Calculated properties

Crystal  Space group  Case  Theory  Remark  Result  lab value
Al<sub>2</sub>GaAs<sub>2</sub>Sb  #8  -  GGA-PBE  -  theoretical VBM–CBM gap 0.69 eV  -
tetragonal In2GaAlN4  I-4  -  HSE06@PBE  -  theoretical largest eigenvalue gap in the neighborhood of the Fermi level 2.042 eV; theoretical HOMO-LUMO gap 2.042 eV  -
body-centered tetragonal zinc oxide  -  (110) face, 5.9 Å film  GGA-PBEsol  -  surface energy σ 0.96 J/m^2  -
GaIn<sub>2</sub>Sb<sub>3</sub>  #156  (11-20) face, 4.5 Å film  GGA-PBEsol  -  surface energy σ 0.39 J/m^2  -
Mg<sub>2</sub>Ag<sub>4</sub>Ge<sub>2</sub>Te<sub>7</sub>S  #1  -  PET-MAD-S 1.6+D3(BJ) (machine-learned potential)  -  G<sub>H</sub> 12.36 GPa; Young's modulus (Voigt–Reuss–Hill average) 33.71 GPa; ω<sub>max</sub>(Γ) of the simulation cell 334.1 cm⁻¹; ΔH<sub>mix</sub> relative to Ag<sub>2</sub>MgGeS<sub>4</sub> (Ama2) and Ag<sub>2</sub>MgGeTe<sub>4</sub> (Ama2) 11.44 meV/atom  -
BiSbSe<sub>2</sub>Te  #160  -  HSE06@PBE  -  theoretical VBM–CBM gap 0.62 eV  BiSbSe2Te (alloy, R-3m): band gap 0.16 eV (300 K, onset of infrared transmittance)
TiWSi<sub>2</sub>  #44  -  MACE-MPA-0 (machine-learned potential)  without LO-TO splitting  highest Γ-point phonon frequency 281 cm⁻¹  -
InTl  #166  (10-10) face, 7.0 Å film  GGA-PBE  -  work function Φ 3.79 eV  -
InZnGaO<sub>4</sub>  #160  N atom occupying an O lattice site (N<sub>O</sub>) (next to 1 Ga and 3 In), 1 in 16  DFT-LDA  doubtful: it includes the strain energy of another functional's geometry  substitutional energy 4.92 eV  -
ordered Sn<sub>0.125</sub>Si<sub>0.375</sub>Ge<sub>0.5</sub>  #38  neutral Si-on-Sn antisite (Si<sub>Sn</sub>), under -2% of biaxial strain in the (001) plane, 32-atom cell  vdW-DF-C09  -  theoretical HOMO-LUMO gap 0.100 eV  -
alpha-quartz SiO2  P3221  (0001) surface, 16.4 Å film  SCAN  -  conduction band minimum below the vacuum level 4.28 eV  SiO2 (phase not stated): electron affinity 0.9 eV
CuAl  #187  (11-20) face, 8.3 Å film  PET-OMAD-S (machine-learned potential)  -  surface energy σ 1.25 J/m^2  -
GeBiSbTe4  R3m  -  rev-vdW-DF2  -  lowest ω<sub>opt</sub>(Γ) (< 0 if imaginary) 32.10 cm⁻¹  -
ordered W<sub>0.5</sub>Mo<sub>0.5</sub>S<sub>2</sub>  #187  -  PBE+D3(BJ)  -  K<sub>0</sub> 64 GPa  -
ZrHfAl<sub>4</sub>C<sub>5</sub>  #160  neutral vacancy on the C sublattice (V<sub>C</sub>) (site 4 of 5), 33-atom cell  GGA-PBE  -  N(E) within ~0.4 eV of E<sub>F</sub> 0.082 states/eV per atom  -
Fe3CoB2  Fmm2  -  r²SCAN  -  net magnetic moment μ 1.38 μB/atom  -
ordered GeS<sub>0.75</sub>Se<sub>1.25</sub>  #5  (100) face, 10.2 Å film  GGA-PBE  -  mean nearest-neighbour distance 2.315 Å; film thickness t from the outermost nuclear positions 10.30 Å; shortest interatomic distance 2.228 Å  -
Nb2WCrN2  P4mm  (110) surface, 6.5 Å film  GGA-PBE  doubtful  N(E) within ~0.2 eV of E<sub>F</sub> 0.586 states/eV per atom  -
monoclinic ZrO2  P21/c  (010) surface, 5.2 Å film  rigid-ion Morse (force field)  -  surface energy σ 3.77 J/m^2  ZrO2 (monoclinic, P21/c): mean surface energy 2.9 J/m² (surface enthalpy, hydrated surface, averaged over facets, calorimetry on nanoparticles)
BiSbTe<sub>3</sub>  #160  sheet, 1 layer  HSE06@PBE  doubtful  ionisation energy 5.28 eV  -
WMoC  P3m1  (11-20) surface, 7.6 Å film  GGA-PBEsol  -  surface energy σ 3.52 J/m^2  -
lithium niobite (LiNbO<sub>2</sub>)  -  Ti atom occupying a Nb lattice site (Ti<sub>Nb</sub>), 25% Ti  GGA-PBEsol  doubtful: the moment doesn't fit the electron count, so bands are partly filled on this k-mesh  net spin magnetization integrated over the cell 0.839 μ_B; maximum local spin moment 0.482 μ_B  -
3R-MoSSe  -  -  PBE+D3(BJ)  -  heat of formation -0.84 eV per atom  -
ordered K<sub>0.8</sub>Na<sub>0.2</sub>Cl  #12  (100) face, 19.1 Å film  GGA-PBE  -  ionisation energy 4.79 eV  -
CrGe<sub>2</sub>SeS<sub>2</sub>  #71  -  SCAN  doubtful: it includes the strain energy of another functional's geometry  ΔH<sub>mix</sub> relative to CrGe<sub>2</sub>Se<sub>3</sub> (Immm) and CrGe<sub>2</sub>S<sub>3</sub> (Immm) 9.024 meV/atom  -
Pt<sub>2</sub>Pd<sub>2</sub>Ni<sub>2</sub>Si<sub>3</sub>  #38  -  GGA-PBE  -  average nearest-neighbor distance around Ni (CN = 4) 2.583 Å  -
CdZnS2  P-4m2  Ga substituting for Cd, 1 in 8  r²SCAN  -  theoretical largest eigenvalue gap in the neighborhood of the Fermi level 1.835 eV; theoretical HOMO-LUMO gap 0.000 eV  -
Pd3Li3Al2  Pmm2  neutral O interstitial, 32-atom cell, from the pure elements  SevenNet-l3i5 (machine-learned potential)  -  ΔE<sub>f</sub> -4.22 eV  -
ordered Sn<sub>0.25</sub>Ge<sub>0.75</sub>  #42  As atom occupying a Sn lattice site (As<sub>Sn</sub>), 1 in 8  r²SCAN  -  a 4.155 Å; length of lattice vector b 10.02 Å; unit-cell edge length c 10.39 Å; mean dopant–neighbour distance over the 4 closest atoms 2.547 Å; change in average atomic volume -0.783 %  -
AlGa<sub>2</sub>N<sub>3</sub>  #8  S atom occupying a N lattice site (S<sub>N</sub>) (site 5 of 6), 5.56% S  GGA-PBE  -  a 11.93 Å; length of lattice vector b 3.229 Å; unit-cell edge length c 7.680 Å; mean dopant–neighbour distance over the 4 closest atoms 2.288 Å; change in average atomic volume 4.543 %  -
NiCu<sub>3</sub>  -  (111) film, about 8 Å thick, with Pt for the outermost Cu  GGA-PBE  doubtful  net magnetic moment μ 0.11 μB/atom  -
Bi<sub>2</sub>In<sub>2</sub>Ni<sub>3</sub>  #12  (001) face, 5.2 Å film  BLYP  -  theoretical VBM–CBM gap 0.00 eV  -